Computed values

RPBE predicts that C14 Mg₂Ca has a cell parameter a of 6.317 angstrom and a cell parameter along the c axis of 10.217 angstrom. As measured, it has a = 6.23, c = 10.12 Å (C14).
r²SCANh predicts that rhombohedral Ni₃S₂ has a cell parameter a of 5.667 angstrom and a cell parameter along the c axis of 7.007 angstrom. Experimentally, it has a = 5.746, c = 7.134 Å (heazelwoodite, rhombohedral).
HSE06 predicts that rhombohedral KBO₂ (R3̄c) has a cell parameter a of 12.744 angstrom and a cell parameter along the c axis of 7.395 angstrom. As measured, it has a = 12.77, c = 7.35 Å.
LAK gives MnPSe3 (R-3) a cell parameter a of 6.490 angstrom and a cell parameter along the c axis of 20.852 angstrom. Measurements on it find a = 6.38, c = 20.023 Å (295 K, powder X-ray diffraction).
LAK predicts that Co3Sn2S2 (R-3m) has a cell parameter a of 5.546 angstrom and a cell parameter along the c axis of 13.728 angstrom. Experiment gives it a = 5.37, c = 13.193 Å (295 K, powder neutron diffraction).
r2SCAN predicts that monoclinic Cs₂CO₃ (P2₁/c) has a cell parameter a of 6.105 angstrom, a b-axis lattice constant of 10.106 angstrom, a cell parameter along the c axis of 8.301 angstrom and an angle between the a and c axes of 97.15 deg.
PBE gives Cs2CdSn3Se8 (P212121) a cell parameter a of 8.160 angstrom, a b-axis lattice constant of 13.743 angstrom and a cell parameter along the c axis of 18.909 angstrom. In experiments on Cs2CdSn3Se8 (P212121), a = 7.934, b = 12.734, c = 18.539 Å (293 K, diffraction, on the paper's own axes).
r²SCANh gives NaYTe4O10 (P42/nbc) a cell parameter a of 8.969 angstrom and a cell parameter along the c axis of 13.379 angstrom. In experiments on NaYTe4O10 (P42/nbc), a = 8.934, c = 13.485 Å (298 K, diffraction).